| compound | symmetry | case | theory | remark | highest zone-center phonon frequency [cm-1] | measured |
|---|---|---|---|---|---|---|
| rhombohedral B1 Nb2 | R-3m | - | GGA-PBEsol | without LO-TO splitting | 880 | - |
| tetragonal In2 Ti2 Zn1 Zr1 | I4/mmm | - | PET-OMat-S (machine-learned potential) | without LO-TO splitting | 242 | - |
| K2NiF4-type Ba₂ZrO₄ | - | under 12 GPa | GGA-PBEsol | without LO-TO splitting | 620 | - |
| monoclinic S4 Se2 Te1 Zn7 | Cm | - | SevenNet-l3i5 (machine-learned potential) | without LO-TO splitting | 297 | - |
| tetragonal Au1 Pt5 | P4/mmm | - | GGA-PBEsol | without LO-TO splitting | 191 | - |
| L12 HfPt₃ | - | -0.75% isotropic strain within the (001) plane | HSE06 hybrid DFT | without LO-TO splitting | 172 | - |
| monoclinic I4 Li1 Sc1 | P2/m | - | HSE06+D3 | without LO-TO splitting | 285 | - |
| trigonal S1 Se3 Zr2 | P-3m1 | - | rVV10 | without LO-TO splitting | 294 | - |
| beta-germanium nitride | P6₃/m | under 10 GPa | GGA-PBEsol | without LO-TO splitting | 945 | Ge3N4 (Fd-3m) at ambient pressure: highest zone-centre phonon 854 cm⁻¹ (polycrystal, Raman) |
| trigonal C3 Ti1 V1 W1 | P3m1 | (10-10) in-plane biaxial strain of +1%, no out-of-plane cell relaxation | PET-OMAD-S (machine-learned potential) | without LO-TO splitting | 677 | - |
| trigonal As4 Au2 Ba3 Cd2 | P-3m1 | cell parameters taken from Ba₃Au₂Zn₂As₄ | HSE06 hybrid DFT | without LO-TO splitting | 178 | - |
| monoclinic Br4 Li1 Na1 Sr1 | Cm | under 2 GPa | HSE06 hybrid DFT | without LO-TO splitting | 325 | - |
| orthorhombic Pt1 Sc1 | Cmcm | - | GGA-PBEsol | without LO-TO splitting | 225 | - |
| rhombohedral Cd1 Hg4 Se1 Te4 | R3m | - | PET-OMat-S+D3(BJ) (machine-learned potential) | without LO-TO splitting | 160 | - |
| tetragonal lithium arsenate (Li₃AsO₄) | I-42m | - | GGA-PBEsol | without LO-TO splitting | 775 | Li3AsO4 (Pnma): highest zone-centre phonon 888 cm⁻¹ (powder, infrared absorption) |
| tetragonal Ca1 Mo2 O4 | I4₁/amd | uniaxial [100] strain of +1.2% | r2SCAN meta-GGA | without LO-TO splitting | 592 | - |
| Hf3Ti2In | Cmmm | at 6 GPa | PET-MAD-S 1.6 (machine-learned potential) | without LO-TO splitting | 225 | - |
| Hf4N | Cmmm | - | r2SCAN meta-GGA | without LO-TO splitting | 529 | - |
| YHOSe | P21/m | -4.5% biaxial strain in the (001) plane, other dimensions held | r2SCAN meta-GGA | without LO-TO splitting | 3645 | - |
| monoclinic Ag1 Ba2 Cd2 Cu1 S5 | Cm | +1.5% isotropic strain within the (001) plane | GGA-PBEsol | without LO-TO splitting | 298 | - |
| monoclinic Au1 Mg1 Rb1 Se2 | P2/c | - | GGA-PBEsol | doubtful: it relaxed to a cell whose proportions differ from the given one's by over 8%; without LO-TO splitting | 327 | - |
| tetragonal Cu1 Pt2 W1 | P4/mmm | -0.75% isotropic strain within the (100) plane | r2SCAN meta-GGA | without LO-TO splitting | 222 | - |
| trigonal O1 Ti6 | P-31m | uniaxial [11-20] strain of -1% | r2SCAN meta-GGA | without LO-TO splitting | 510 | - |
| monoclinic Cd1 Hg1 Se4 Zn2 | Cm | uniaxial [100] strain of -1% | HSE06 hybrid DFT | without LO-TO splitting | 205 | - |